hybrid DFT (HSE06) gives Hf3TaSiGe in Aem2 a computed bandgap energy of 0.00 eV. PBEsol+DMFT predicts that Zr2TiWN4 in C2/m, no. 12 has a largest paramagnetic-state d-shell local moment at long times of 0.061 Bohr magnetons, a max. d-shell μ_inst of 1.377 Bohr magnetons and a mass enhancement m*/m of 1.046. LDA (VWN) predicts that W3Au in Pm-3n, no. 223 has a computed bandgap energy of 0.00 eV. hybrid DFT (HSE06) gives MoPtCo in Cmmm, no. 65 an atomic volume of 13.4 Å3/atom. Measurements on Y2O3 (Ia-3) find a shear modulus of 65 GPa and a Young's modulus of 174 GPa (ceramic). DFT (r2SCAN) gives A-type Y2O3 in P-3m1, no. 164 a modulus of rigidity (Hill average) of 51.74 GPa, a Young's modulus (Voigt–Reuss–Hill average) of 139.4 GPa, a stiffness matrix element C11 of 261.6 GPa, a stiffness matrix element C12 of 148.6 GPa and a stiffness matrix element C13 of 100.6 GPa. hybrid DFT (HSE06) gives V2GaC in P63/mmc, no. 194 ((10-10)-plane biaxial strain: +1.2%) a DOS within ~0.2 eV of EF of 0.421 states/eV per atom, an E_strain of 4.464 meV per atom and an average in-plane normal stress (+ tensile, − compressive) of 4.967 GPa. BLYP gives Cs2ScCl5 in P4/mmm, no. 123 an atomic volume of 40.5 Å3/atom. DFT (LDA) gives Sn4Pb2S3Te3 in Pm, no. 6 (remark: doubtful: it includes the strain energy of another functional's geometry) a formation energy from the elements of -0.44 eV/atom. DFT (r2SCAN) predicts that LaLuMn2Al6 in Fm-3m, no. 225 has an incompressibility of 93 GPa. DFT (r2SCAN) predicts that PuGa in Pm-3m, no. 221 has an atomic volume of 22.8 Å3/atom. hybrid DFT (HSE06) gives Fe3B in I-42m, no. 121 (remark: doubtful: it includes the strain energy of another functional's geometry) a formation energy from the elements of 0.02 eV/atom. When SnO2 (P42/mnm) is measured, the band gap is 3.6 eV (bulk). AM05 predicts that SnO2 in I-42d, no. 122 has a computed Eg^dir of 2.380 eV. RPA@r²SCAN gives Mo4TaN4 in I4/m, no. 87 a formation energy from the elements of -0.44 eV/atom. DFT (LDA) gives In2Zr2Se3S3 in Pm, no. 6 ((001)-plane biaxial strain: +2%) a DOS within ~0.2 eV of EF of 0.627 states/eV per atom. TM gives CoPtCu5 in R3m, no. 160 a DOS within ~0.2 eV of EF of 0.453 states/eV per atom, a spin polarization near the Fermi level of -27.33 % and a largest local magnetic moment (spin contribution) of 1.762 Bohr magnetons. DFT (r2SCAN) predicts that Pd2Ni3In2 in C2/m, no. 12 (under +4.5% shear between [100] and [010]) has an avg. NN distance rNN of 2.639 Å, a smallest first-neighbour distance of indium of 2.648 Å and a largest In–ligand distance in the first coordination shell of 2.885 Å. mTASK gives W2Mo2Se3Te5 in Cm, no. 8 (4 GPa) (remark: doubtful) a CBM effective mass of 0.47 m_e. As measured, SiO2 (P42/mnm) has a volume of 7.75 Å³/atom (diffraction). MACE-MPA-0+D3(BJ) (machine-learned potential) predicts that stishovite (SiO2) has an atomic volume of 8.0 Å3/atom. hybrid DFT (HSE06) gives U2Zr in P6/mmm a DOS within ~0.2 eV of EF of 0.992 states/eV per atom and an average electron speed at the Fermi level of 3.345 10⁵ m/s. DFT-PBEsol gives Re3Si2Te6 in P-31c a DOS within ~0.4 eV of EF of 0.595 states/eV per atom. DFT (r2SCAN) predicts that TaCoIr in Pmm2, no. 25 has a computed bandgap energy of 0.00 eV. WC gives YbNi2Ge2 in I4/mmm, no. 139 (+3% uniaxial deformation along [001]) a DOS within ~0.2 eV of EF of 1.435 states/eV per atom. DFT (LDA) predicts that TiMo3S2Se4Te2 in P3m1, no. 156 (remark: doubtful: it includes the strain energy of another functional's geometry) has a formation energy from the elements of -0.73 eV/atom. EAM (force field) gives TaFe3 in Fm-3m, no. 225 a θD^el of 355.9 K.